Compound	Space group	System	measured	Method	Result
L12 LaSn3	Pm-3m	-	a = 4.778 Å (polycrystal, powder X-ray diffraction)	GGA-PBEsol	cell length a 4.727 Å; D_calc 7.784 g/cc; avg. NN distance r_NN 3.342 Å
HfZrGe2O8	I-4m2, no. 119	-1.5% biaxial strain in the (001) plane	-	GGA-PBEsol	cell length a 6.577 Å; length of lattice vector c 6.317 Å; D_calc 6.599 g/cc; avg. NN distance r_NN 1.801 Å; minimum first-shell distance around Ge 1.744 Å; distance from Ge to its farthest first-shell neighbor 1.745 Å
Pb7SeTe6	C2/m, no. 12	+0.8% biaxial strain in the (001) plane	-	GGA-PBEsol	cell length a 19.87 Å; lattice constant b 4.558 Å; length of lattice vector c 10.99 Å; D_calc 8.259 g/cc; avg. NN distance r_NN 3.173 Å; minimum first-shell distance around Pb 3.102 Å
V2S3Se	P-6m2	-	-	PBE+D3(BJ)	cell length a 3.180 Å; length of lattice vector c 23.43 Å; D_calc 4.484 g/cc; avg. NN distance r_NN 2.379 Å; minimum first-shell distance around S 2.352 Å; distance from S to its farthest first-shell neighbor 2.355 Å
ZrTi3O8	P-4m2	-	-	GGA-PBEsol	cell length a 3.829 Å; length of lattice vector c 9.862 Å; D_calc 4.166 g/cc; avg. NN distance r_NN 1.963 Å; minimum first-shell distance around Zr 2.010 Å; distance from Zr to its farthest first-shell neighbor 2.193 Å
BiSbSe2I2	Pmn2_1, no. 31	-0.75% biaxial strain in the (010) plane	-	PBE+D3(BJ)	cell length a 4.120 Å; lattice constant b 8.681 Å; length of lattice vector c 10.41 Å; D_calc 6.623 g/cc; avg. NN distance r_NN 2.873 Å; minimum first-shell distance around Sb 2.642 Å
Mg2AgCd	Fm-3m, no. 225	-2% uniaxial strain along [111]	-	GGA-PBEsol	cell length a 6.677 Å; D_calc 6.003 g/cc; avg. NN distance r_NN 2.842 Å; minimum first-shell distance around Cd 2.851 Å; distance from Cd to its farthest first-shell neighbor 2.904 Å; ⟨ε_⊥⟩ 0.358 %
GeBi2Te4	R-3m	at 8 GPa	GeBi2Te4 (R-3m) at ambient pressure: a = 4.328, c = 41.358 Å (powder XRD); GeBi2Te4 (hexagonal, R-3m) at ambient pressure: density 7.54 g/cm³ (experimental density)	rVV10	cell length a 4.229 Å; length of lattice vector c 39.72 Å; D_calc 8.108 g/cc; avg. NN distance r_NN 2.984 Å; minimum first-shell distance around Ge 2.925 Å; distance from Ge to its farthest first-shell neighbor 2.925 Å
TaTe2	-	sheet	-	DFT-LDA	cell length a 3.598 Å; avg. NN distance r_NN 2.758 Å; vertical height h between the lowest and highest atoms 3.629 Å; minimum first-shell distance around Ta 2.758 Å; distance from Ta to its farthest first-shell neighbor 2.758 Å
ordered W0.25Mo0.75S2	Cm, no. 8	-	-	PBE+D3(BJ)	cell length a 24.10 Å; lattice constant b 3.155 Å; length of lattice vector c 5.464 Å; D_calc 5.838 g/cc; avg. NN distance r_NN 2.401 Å; angle between the a and c axes of the conventional cell 94.33 deg
In4AlP3Sb2	Cm, no. 8	-	-	GGA-PBEsol	cell length a 22.33 Å; lattice constant b 4.262 Å; length of lattice vector c 6.002 Å; D_calc 4.962 g/cc; avg. NN distance r_NN 2.537 Å; angle between the a and c axes of the conventional cell 105.4 deg
Ti2Mo3Ni	Cm, no. 8	at 6 GPa	-	GGA-PBE	cell length a 9.165 Å; lattice constant b 2.626 Å; length of lattice vector c 8.385 Å; D_calc 8.245 g/cc; avg. NN distance r_NN 2.604 Å; minimum first-shell distance around Mo 2.571 Å